SbAl2NP2 [I-4m2] by PBE → formation energy -0.2 eV per atom
Zr4VC5 [R-3m] by PBE (remark: doubtful: it includes the strain energy of another functional's geometry) → formation energy -0.8 eV per atom
AuInAsCl [Pmn21] by MACE-MPA-0 (machine-learned potential) (remark: doubtful: it includes the strain energy of another functional's geometry) → formation energy -0.2 eV per atom
Zr2SnMoS8 [P2/m] by SCAN (remark: doubtful: it includes the strain energy of another functional's geometry) → formation energy -1.1 eV per atom
NaLaHf2O6 [I-42m] by SevenNet-l3i5+D3(BJ) (machine-learned potential) → formation energy -3.3 eV per atom
ordered Mg0.2Zn0.8Se [R3m] by PET-OMat-S (machine-learned potential) → formation energy -0.8 eV per atom
PdCd3 [Pm-3m] by PET-OMat-S (machine-learned potential) → formation energy -0.2 eV per atom
Hg6SSe5 [R3] by r2SCAN+D3(BJ) → formation energy -0.2 eV per atom
MgRhAs2 [R3m] by PET-OMat-S (machine-learned potential) → formation energy -0.1 eV per atom
ordered In0.5Ga0.5As [Aem2] by SCAN → formation energy -0.3 eV per atom
A15 Nb3Ga by WC (remark: doubtful: it includes the strain energy of another functional's geometry) → formation energy -0.2 eV per atom
InGa2N3 [Imm2] by PBEsol+D3(BJ) → formation energy -0.6 eV per atom
CoFe [Imma] by PBEsol (remark: doubtful: it includes the strain energy of another functional's geometry) → formation energy 0.1 eV per atom
Mg3STe2 [P-3m1] by optB88-vdW (remark: doubtful: it includes the strain energy of another functional's geometry) → formation energy -1.1 eV per atom
Zn2C [Pnnm] by r²SCAN (remark: doubtful: it includes the strain energy of another functional's geometry) → formation energy 0.6 eV per atom
ordered Ta0.75Nb0.25C [C2/m] by revTPSS (remark: doubtful: it includes the strain energy of another functional's geometry) → formation energy -0.7 eV per atom
SmY [P4/mmm] by PBEsol → formation energy 0.0 eV per atom
tungsten diarsenide (WAs2) [C2/m] by PBE → formation energy -0.1 eV per atom
FeCoB [Fmmm] by LDA (remark: doubtful: it includes the strain energy of another functional's geometry) → formation energy -0.3 eV per atom
ordered Sn2.5Ge0.5C2 [R3m] by LDA → formation energy 0.8 eV per atom
FePt [Pm-3m] by SCAN (remark: not the ground state; doubtful: it includes the strain energy of another functional's geometry) → formation energy -0.3 eV per atom [experimental value: FePt (P4/mmm): formation enthalpy = -46 kJ/mol (high-temperature direct synthesis calorimetry)]
LaAl2ScO6 [P3m1] by WC → formation energy -3.0 eV per atom
Nb6PtPd [P4/mmm] by r²SCAN (remark: doubtful: it includes the strain energy of another functional's geometry) → formation energy -0.2 eV per atom
Ba3TaHf2O9 [P4/mmm] by r²SCAN → formation energy -3.5 eV per atom
CuGaSeTe [P4/mmm] by vdW-DF-C09 (remark: doubtful: it includes the strain energy of another functional's geometry) → formation energy -0.1 eV per atom
MnFeCo3Ni3 [P4mm] by PET-OMat-S (machine-learned potential) → formation energy 0.0 eV per atom
MnZnPCl, 2D slab by PET-OMat-S (machine-learned potential) (remark: not the ground state) → formation energy -0.4 eV per atom
Ta3NbSi4C8 [I-4m2] by PBEsol → formation energy 0.2 eV per atom
MgZnAl4O8 [F-43m] by PBEsol (remark: doubtful: it includes the strain energy of another functional's geometry) → formation energy -2.8 eV per atom
VMo2NiSi2 [Pmma] by SevenNet-0 (machine-learned potential) → formation energy -0.4 eV per atom
Ge2Ga2Te5 [P-3m1] by rev-vdW-DF2 → formation energy -0.1 eV per atom
RuWCN [P63mc] by r²SCAN → formation energy 0.2 eV per atom